Benchmark for K3SbSe3 (P213)

Volume. Calculations give 32.7 Å³/atom with r2SCAN+rVV10. Experiment gives 33.51 Å³/atom (diffraction).